When Ag2Cu5 (R-3m) is calculated with PET-OMat-S (machine-learned potential), the volume is 13.7 Å³ per atom.
We ran PET-MAD-S 1.6+D3(BJ) (machine-learned potential) on Sc2In2Al2GaN7 (Cm) and found that its volume is 10.5 Å³ per atom.
When CsHgTlCl6 (P312) is calculated with HSE06, the volume is 35.8 Å³ per atom.
When Zn5Mg3S3O2SeTe2 (Pmm2, orthorhombic) is calculated with PBEsol, the volume is 20.3 Å³ per atom.
Experimentally, BaAl2O4 (P6322) has a volume of 14.82 Å³/atom (diffraction). When barium monoaluminate (Ama2, orthorhombic) is calculated with HSE06, the volume is 14.9 Å³ per atom.
We ran PBEsol on Ru2Cu7PtAl4 (Amm2) and found that its volume is 13.0 Å³ per atom.
In experiments on ScVO4 (I41/amd), the volume is 11.72 Å³/atom (diffraction). We ran r2SCAN on scheelite scandium vanadate and found that its volume is 10.5 Å³ per atom.
When HfNb2Ga3 (P2/m) is calculated with HSE06, the volume is 16.9 Å³ per atom.
When Sr2PoS (P4/mmm, tetragonal) is calculated with HSE06, the volume is 34.2 Å³ per atom.
We ran SevenNet-0 (machine-learned potential) on NiCo2W (I4/mmm, tetragonal) and found that its volume is 11.8 Å³ per atom.
When BiIn2Sb (P-4m2, tetragonal) is calculated with MACE-MPA-0 (machine-learned potential), the volume is 37.7 Å³ per atom.
We ran PBEsol on Zn3HgS4 (P63mc) and found that its volume is 20.6 Å³ per atom.
Experimentally, TiO2 (P42/mnm) has a volume of 10.41 Å³/atom (diffraction). When rutile (titania) is calculated with r2SCAN, the volume is 10.5 Å³ per atom.
When GaCo5BC (Imm2, orthorhombic) is calculated with HSE06 (remark: doubtful: it relaxed to a cell whose proportions differ from the given one's by over 8%), the volume is 10.1 Å³ per atom.
We ran SevenNet-l3i5 (machine-learned potential) on LaCoZn (P-62m) and found that its volume is 19.6 Å³ per atom.
We ran r2SCAN on VCrRbCl6 (P312, trigonal) and found that its volume is 28.2 Å³ per atom.
When ZnAuSc (P-62m, hexagonal) is calculated with PET-MAD-S 1.6 (machine-learned potential), the volume is 18.0 Å³ per atom.
When SnPb2Br6 (C2/m, monoclinic) is calculated with r2SCAN+rVV10, the volume is 34.7 Å³ per atom.
When HfSeTe (F-43m, cubic) is calculated with MACE-MPA-0 (machine-learned potential), the volume is 30.1 Å³ per atom.
We ran MACE-MPA-0 (machine-learned potential) on TaSr2O4 (I4/mmm, tetragonal) and found that its volume is 14.8 Å³ per atom.
We ran r2SCAN on In2Au4Sb (R-3m, rhombohedral) and found that its volume is 22.2 Å³ per atom.
When Mo3W2Nb2 (C2/m, monoclinic) is calculated with PET-MAD-S 1.6 (machine-learned potential), the volume is 16.4 Å³ per atom.
We ran PBEsol on ZnPd6Si (I4/mmm, tetragonal) and found that its volume is 14.0 Å³ per atom.
Measurements on AgSbS2 (C2/c) find a volume of 23.17 Å³/atom (diffraction). We ran PBEsol on silver antimony sulfide (Pnma, orthorhombic) and found that its volume is 22.6 Å³ per atom.
When Bi2ZnSc6 (P-62m, hexagonal) is calculated with PBEsol, the volume is 22.7 Å³ per atom.
We ran HSE06 on cesium selenite (P-3m1, trigonal) and found that its volume is 25.7 Å³ per atom.
We ran MACE-MPA-0 (machine-learned potential) on SnAu2Mg (Fm-3m, cubic) and found that its volume is 20.0 Å³ per atom.
When KCl2F (P4/mmm, tetragonal) is calculated with r2SCAN, the volume is 24.3 Å³ per atom.
When YCu3P2 (P-3m1) is calculated with PET-OMat-S (machine-learned potential), the volume is 15.0 Å³ per atom.
When Ga2WNb5 (P-4m2, tetragonal) is calculated with SevenNet-l3i5 (machine-learned potential), the volume is 17.2 Å³ per atom.
When Al2BP3 (Imm2) is calculated with PBEsol, the volume is 17.2 Å³ per atom.
When Pt2Se3S (P-3m1) is calculated with r2SCAN+D3(BJ), the volume is 20.5 Å³ per atom.